compound	system	experiment	theory	GGA-PBEsol atomic volume [Å³/atom]	PBEsol formation enthalpy ΔHf at 0 K [eV/atom]
full-Heusler Ni2TiIn	compare: mixture	formation enthalpy -114 kJ/mol (by high-temperature direct reaction calorimetry)	PBEsol	13.75	-0.381